When Cd2Mg2SeS3 in C2 is calculated with HISS, the calculated direct gap E$_g$,dir is 3.510 eV and the m$_h$* (harmonic average over directions) is 0.543 mₑ.

We ran SOGGA on TiNi$_2$Al in Fm$\bar{3}$m, cubic (remark: without LO-TO splitting) and found that its maximum zone-center phonon frequency (no LO-TO splitting) is 336 cm⁻¹.

When ZrAu6Al in P4/mmm is calculated with EAM (force field) (remark: doubtful: it relaxed to a cell whose proportions differ from the given one's by over 8%), the lowest zone-centre optic mode frequency (negative when imaginary) is 50.11 cm⁻¹.

We ran PBEsol on Sn$_2$Y$_2$Cu$_2$As$_3$P in Cm, monoclinic (remark: without LO-TO splitting) and found that its maximum zone-center phonon frequency (no LO-TO splitting) is 258 cm⁻¹.

When Ta$_2$NbSi in Ama2, orthorhombic is calculated with AM05, the DOS near E$_F$ (about ±0.2 eV) is 1.094 states/eV per atom.

When zinc zirconate in R$\bar{3}$, rhombohedral (in the ZnTiO$_3$ lattice) is calculated with PBE0, the calculated bandgap energy is 6.30 eV.

We ran r²SCAN on NaLi$_2$H$_3$I$_2$ClBr$_3$ in P1, triclinic and found that its K$_0$ is 9 GPa.

We ran HSE12s on MgZn$_8$ in I4/mmm, tetragonal and found that its calculated bandgap energy is 0.00 eV.

We ran HISS on Sc$_3$HfZr$_2$Ir$_6$ in C2/m, monoclinic and found that its volume per atom is 17.0 A^3/atom.

When In$_3$PAs$_2$ in Cmc2$_1$, orthorhombic is calculated with PBEsol, the calculated bandgap energy is 0.00 eV. Experiment gives In3PAs2 (alloy, F-43m) a band gap of 0.7 eV (0 K, transmission edge and photoluminescence).

When Cd4Zn3S6Se in R3m (+0.5% biaxial strain in the (0001) plane) is calculated with r²SCAN, the lowest zone-centre optic mode frequency (negative when imaginary) is 24.37 cm⁻¹.

When Sc$_2$Se$_2$Te in Immm, orthorhombic is calculated with HSE06, the calculated bandgap energy is 1.47 eV.

We ran PBEsol+SOC on AcCuF$_6$ in C2/m, monoclinic and found that its net spin moment is 0.00 Bohr magnetons per atom.

We ran LDA on SBr in Aea2, orthorhombic (under 2 GPa) (remark: doubtful: it relaxed to a cell whose proportions differ from the given one's by over 8%; without LO-TO splitting) and found that its maximum zone-center phonon frequency (no LO-TO splitting) is 555 cm⁻¹.

When HfTiSi2C4 in P3m1 is calculated with PBEsol, the electron band mass is 0.55 mₑ.

When Cu$_3$S$_2$Se in R3m, rhombohedral is calculated with r²SCAN, the volume per atom is 18.2 A^3/atom.

When cubic dimagnesium silicide is calculated with HSE06, the unit cell dimension a is 6.329 Å, the D$_{calc}$ is 2.009 g/cm3, the mean NN distance is 2.741 Å, the minimum first-shell distance around Si is 2.741 Å and the first-shell Si bond distance (max.) is 2.741 Å. Experimentally, Mg2Si (Fm-3m) has a = 6.351 Å (β, cubic, precipitate phase in Al-Mg-Si alloys) and a density of 2 g/cm³ (293 K, approximate value).

We ran r²SCAN on VPd$_2$Zn in P4/mmm, tetragonal (in the VNi$_2$Zn lattice) and found that its mean NN distance is 2.516 Å and its average Pd-site bond length (12 nearest neighbors) is 2.540 Å.

We ran HSE06 on Cd$_7$S$_4$Te$_3$ in R3m, rhombohedral (remark: doubtful: it includes the strain energy of another functional's geometry) and found that its E$_{form}$ is -0.66 eV per atom.

We ran PBEsol0 on cadmium(II) selenide in R3m, rhombohedral and found that its calculated bandgap energy is 2.02 eV. Experiment gives CdSe (wurtzite, P63mc) a band gap of 1.75 eV (300 K).

We ran PET-OMat-S+D3(BJ) (machine-learned potential) on Li2BaSe2 in P-3m1 and found that its E$_{form}$ is -1.58 eV per atom.

We ran r²SCAN on Ru$_2$Al$_3$ in I4/mmm, tetragonal and found that its DOS near E$_F$ (about ±0.2 eV) is 0.244 states/eV per atom.

When Ga4AlPAs4 in R3m (-0.75% biaxial strain in the (0001) plane) is calculated with PBEsol (remark: without LO-TO splitting), the maximum zone-center phonon frequency (no LO-TO splitting) is 431 cm⁻¹.

When BaSrLuBiO$_6$ in F$\bar{4}$3m, cubic is calculated with HSE06, the electron band mass is 0.32 mₑ.